Calculated properties

* LaYAl2O6 (P-3m1): SevenNet-0 (machine-learned potential) bulk modulus B0 157 GPa
* NaBiSn2O6 (C2/m): MACE-MPA-0 (machine-learned potential) bulk modulus B0 48 GPa
* Hg4ZnS2Te3 (R3m): Stillinger-Weber (force field) bulk modulus B0 51 GPa
* Ba4PbHf5O15 (P4/mmm): MACE-MPA-0 (machine-learned potential) bulk modulus B0 163 GPa
* ordered Zr0.5Hf0.5N (P4/mmm), at the lattice parameters of ZrTiN2: PET-OMat-S (machine-learned potential) bulk modulus B0 353 GPa
* α-zirconium: PBE bulk modulus B0 94 GPa [lab value: bulk modulus 91 GPa (polycrystal, crystal bar)]
* GaAl2As2Bi (P3m1): PBEsol bulk modulus B0 58 GPa
* Al4Ga4P5As3 (Cm): GFN1-xTB (tight binding) bulk modulus B0 65 GPa
* indium antimonide-I: LDA bulk modulus B0 46 GPa [lab value: bulk modulus 46.9 GPa (298 K, from single-crystal elastic constants)]
* Zr2Ni2Ge3Si (Pm): MACE-MPA-0 (machine-learned potential) bulk modulus B0 118 GPa
* L12 Cu3Au (Pm-3m): EAM (force field) bulk modulus B0 105 GPa [lab value: bulk modulus 152 GPa]
* Zn3MnO4 (Pm-3m): rigid-ion Morse (force field) bulk modulus B0 168 GPa
* SrPbTi2O6 (Fm-3m): PW91 bulk modulus B0 184 GPa
* 6H-CdI2 (P3m1): r2SCAN+rVV10 bulk modulus B0 19 GPa [lab value: CdI2 (CdI2 type, P-3m1): bulk modulus 18.04 GPa (298 K, isothermal, Hill average from single-crystal constants, Brillouin scattering)]
* YSc2InN4 (I-4m2): PET-MAD-S 1.6 (machine-learned potential) bulk modulus B0 183 GPa
* InGaS2 (P-3m1): PET-OMat-S+D3(BJ) (machine-learned potential) bulk modulus B0 33 GPa